DFT results

ordered Hg0.5Cd0.5CO3 (R-3)
functional: MACE-MPA-0 (machine-learned potential)
remark: without LO-TO splitting
highest Γ-point phonon frequency: 1330 cm^-1

AgLi2 (P6/mmm)
functional: r2SCAN
remark: without LO-TO splitting
highest Γ-point phonon frequency: 398 cm^-1

CuAu-ordered GaSb0.5As0.5, +1% (001) biaxial strain, out-of-plane dimension fixed
functional: PET-OMat-S (machine-learned potential)
remark: without LO-TO splitting
highest Γ-point phonon frequency: 225 cm^-1

Co3Te4 (Fd-3m)
functional: MACE-MPA-0 (machine-learned potential)
remark: without LO-TO splitting
highest Γ-point phonon frequency: 234 cm^-1

α-beryllium iodide (Ibam)
functional: rev-vdW-DF2
remark: without LO-TO splitting
highest Γ-point phonon frequency: 490 cm^-1

TiZrHfN3 (P3m1)
functional: PET-OMat-S (machine-learned potential)
remark: without LO-TO splitting
highest Γ-point phonon frequency: 541 cm^-1

Sn3Au (Pm-3m)
functional: PBEsol
remark: without LO-TO splitting
highest Γ-point phonon frequency: 130 cm^-1

Sn3Th5 (P6_3/mcm)
functional: PET-OMat-S (machine-learned potential)
remark: without LO-TO splitting
highest Γ-point phonon frequency: 147 cm^-1

AgCuCl2 (P4/mmm), with the lattice vectors of NaAgCl2
functional: PBEsol
remark: without LO-TO splitting
highest Γ-point phonon frequency: 170 cm^-1

Nb2SrCa3O9 (P-3m1)
functional: MACE-MPA-0 (machine-learned potential)
remark: without LO-TO splitting
highest Γ-point phonon frequency: 853 cm^-1

rutile hafnium oxide (P4_2/mnm), +3.6% (001) biaxial strain, out-of-plane dimension fixed
functional: PBE
remark: without LO-TO splitting
highest Γ-point phonon frequency: 695 cm^-1
experimental value: unstrained HfO2 (P21/c): highest zone-centre phonon 773 cm⁻¹ (Raman scattering)

wurtzite CuCl (P63mc), +1% biaxial strain in the (0001) plane
functional: PBE
remark: without LO-TO splitting
highest Γ-point phonon frequency: 241 cm^-1
experimental value: unstrained CuCl (F-43m): highest zone-centre phonon 173 cm⁻¹ (single crystal, 80 K, Raman)

wurtzite aluminum phosphide, uniaxial strain ∥ [1-100]: -1%
functional: PET-OMAD-S (machine-learned potential)
remark: without LO-TO splitting
highest Γ-point phonon frequency: 435 cm^-1

lead titanate (Amm2), with the lattice vectors of PbZrO3
functional: PBE
remark: without LO-TO splitting
highest Γ-point phonon frequency: 631 cm^-1
experimental value: unstrained PbTiO3 (tetragonal perovskite, P4mm): highest zone-centre phonon 626.8 cm⁻¹ (ceramic, 300 K, unpolarised Raman)

β-Ti3Au (Pm-3n), -0.8% biaxial strain in the (001) plane
functional: PBEsol
remark: without LO-TO splitting
highest Γ-point phonon frequency: 321 cm^-1

boron nitride (F-43m)
functional: LDA
remark: without LO-TO splitting
highest Γ-point phonon frequency: 1068 cm^-1
experimental value: highest zone-centre phonon 1055 cm⁻¹ (zinc blende, UV Raman)

ordered Mg0.5Hg0.5Br2 (P-4m2)
functional: PBE+D3(BJ)
remark: without LO-TO splitting
highest Γ-point phonon frequency: 327 cm^-1

GeSiSb2O (Cc)
functional: PBEsol
remark: without LO-TO splitting
highest Γ-point phonon frequency: 793 cm^-1

cubic diamond (carbon), under biaxial strain of +3% in the (001) plane
functional: AIREBO (force field)
remark: without LO-TO splitting
highest Γ-point phonon frequency: 1561 cm^-1
experimental value: unstrained C (diamond, Fd-3m): highest zone-centre phonon 1332 cm⁻¹ (single crystal, T2g, Raman)

SnInAg (Amm2)
functional: PET-OMat-S (machine-learned potential)
remark: doubtful: it relaxed to a cell whose proportions differ from the given one's by over 8%; without LO-TO splitting
highest Γ-point phonon frequency: 121 cm^-1

ZnCdO2 (P4/mmm), +1.2% biaxial strain in the (100) plane
functional: MACE-MPA-0 (machine-learned potential)
remark: without LO-TO splitting
highest Γ-point phonon frequency: 428 cm^-1

orthorhombic ruthenium diboride
functional: PBEsol
remark: without LO-TO splitting
highest Γ-point phonon frequency: 832 cm^-1

Sn2CsAsBr2 (P-6m2)
functional: PBE
remark: without LO-TO splitting
highest Γ-point phonon frequency: 150 cm^-1

Rh4VScLi2 (R-3m)
functional: PET-OMat-S (machine-learned potential)
remark: without LO-TO splitting
highest Γ-point phonon frequency: 433 cm^-1

Al2TaTi (P2/m)
functional: PET-OMat-S (machine-learned potential)
remark: without LO-TO splitting
highest Γ-point phonon frequency: 320 cm^-1

MgZnO2 (P3m1), +1% biaxial strain in the (0001) plane
functional: LDA
remark: without LO-TO splitting
highest Γ-point phonon frequency: 552 cm^-1

antifluorite Li2Se (Fm-3m)
functional: PET-MAD-S 1.6 (machine-learned potential)
remark: without LO-TO splitting
highest Γ-point phonon frequency: 337 cm^-1

Sn2Ge3Si3 (Cm)
functional: GFN1-xTB (tight binding)
remark: without LO-TO splitting
highest Γ-point phonon frequency: 435 cm^-1

ordered Al1.5Ga0.5O3 (R3), at 12 gigapascals
functional: PBEsol
remark: without LO-TO splitting
highest Γ-point phonon frequency: 772 cm^-1

ordered Sc0.5In0.25Al0.25N (R-3m)
functional: PBEsol
remark: without LO-TO splitting
highest Γ-point phonon frequency: 673 cm^-1

Al3As2Sb (I-4m2)
functional: r2SCAN
remark: without LO-TO splitting
highest Γ-point phonon frequency: 375 cm^-1

wurtzite InSb (P63mc), +1.5% uniaxial strain along [1-100], other dimensions held
functional: PET-OMAD-S (machine-learned potential)
remark: without LO-TO splitting
highest Γ-point phonon frequency: 170 cm^-1
experimental value: unstrained InSb (F-43m): highest zone-centre phonon 179.5 cm⁻¹ (300 K, THz-TDS and far-FTIR reflectivity)